First-principles data

At the HSE06 level, scheelite SrWO4 (I41/a) shows a ΔHf of -2.69 eV per atom. As measured, it has a formation enthalpy of -393 kcal/mol (298 K).
According to r²SCAN+rVV10, Cu2AlBS4 (I-4) has a shear modulus G of 50 GPa and a Young's modulus E of 129 GPa.
At the r²SCAN+rVV10 level, Gd3NSe3 (Pnma) shows a ΔHf of -2.12 eV per atom.
At the PBEsol+DMFT at 600 K with a fixed double counting level, Mn2Be3B2 (Cmmm) shows a proportion of states on the magnetic ions at the poorer edge of the DMFT band gap, defined as 0 if the gap is absent or set by a broad band of 0.00 %.
According to r2SCAN, ScHf (P-6m2) has a shear modulus G of 51 GPa and a Young's modulus E of 127 GPa.
At the r2SCAN level, orthorhombic CaVO3 shows a volumetric mass density of 4.33 g/cm^3, an energy above the lowest-energy combination of other phases of -14 meV atom⁻¹ and an E_coh of 6.08 eV per atom. In experiments on it, the density is 4.291 g/cm³ (perovskite type, X-ray cell volume).
According to r2SCAN, Cd3SiO5 (P4/nmm) has a volumetric mass density of 6.35 g/cm^3, an energy above the lowest-energy combination of other phases of 1 meV atom⁻¹ and an E_coh of 4.32 eV per atom.
According to r2SCAN, the (122) facet of PdAg4Au7 (P-1) has a workfunction of 4.89 eV.
According to r2SCAN, BiMg2FeO6 (R3) has a highest magnetic moment on any atom of 3.86 μB, a saturation magnetization of 0.00 T and an energy of the lowest non-ferromagnetic order relative to the ferromagnetic state of -2 meV per magnetic atom.
According to r²SCAN+rVV10, BaSnS2 (P2_1/c) has a volume of 28.8 Å³/atom. Experimentally, it has a volume of 28.57 Å³/atom (diffraction).
According to r2SCAN, the (10-10) facet of Zn4MnS5 (P3m1) has a surface energy of 0.53 J/m^2.
At the r2SCAN level, clinosafflorite (CoAs2) shows a volumetric mass density of 7.54 g/cm^3, an energy above the lowest-energy combination of other phases of -24 meV atom⁻¹ and an E_coh of 3.77 eV per atom. Measurements on CoAs2 (P21/c) find a density of 7.479 g/cm³ (deformed marcasite, 299 K).
According to r2SCAN, La15Ni8O32 (Cm) has a ΔHf of -2.89 eV per atom.
According to r²SCAN+rVV10, Bi3SbO7 (P-1) has a net magnetic moment μ of 0.00 μB/atom.
At the r²SCAN+U level, MnP3O9 (Cc) shows a calculated lowest direct bandgap of 1.57 eV.
At the derived from AFQMC on cohesion (with the RPA's size correction) level, CuBe2GaS4 (I-42m) shows a correlation contribution to E_coh of 1.51 eV per atom.